## zincblende cadmium selenide, at 6 GPa
DFT-PBE results
volume per atom: 26.7 Å^3/atom
experiment: CdSe (P63mc) at ambient pressure: volume 28.05 Å³/atom (diffraction)